Computed values

formula, space group, system, measured, theory, remark, calculated band-gap energy [eV]
Y2URu2, Pbam, -, -, r²SCAN, -, 0.00
two-layer pseudowollastonite (monocalcium silicate), C2/c, -, -, r²SCAN, -, 5.45
Pb3Rh2Te3, R-3, -, -, HSE06, -, 0.00
Cs2KScF6, Fm-3m, -, -, r²SCAN0, -, 10.51
NaGdTiGeO6, Pc, -, -, r²SCAN+U, -, 3.51
cadmium metaborate (CdB2O4), Ama2, -, -, HSE06, -, 5.26
Ge4P3H7, R3, -, -, HSE06 with spin-orbit coupling, -, 3.89
dimagnesium nickel tetrahydride (Mg2NiH4), I-42m, -, "Mg2NiH4 (low-temperature monoclinic, C2/c): band gap = 1.68 eV (powder, resistivity and reflection)", HSE06, -, 0.62
NbSiBr8, P-1, spin-paired calculation, -, r²SCAN+rVV10, -, 1.24
Cs2PtAs2, Cmcm, start: r²SCAN, -, GW (G0W0 from r²SCAN), -, 1.25
BaAgTeF, P4/nmm, -, -, HSE06, -, 2.52
Sr3(CN2)NCl, P3m1, -, -, DD-RSH-CAM with spin-orbit coupling, -, 2.94
K2HgCoF6, C2/m, -, -, r²SCAN, -, 0.72
PrMgIrSn, F-43m, -, -, r²SCAN, 4f levels left out, 0.60
CsIBr, I4/mmm, -, -, HSE06, -, 2.92
caesium auride (CsAu), P63/mmc, -, CsAu (Pm-3m): band gap = 2.5 eV, PBE, -, 0.00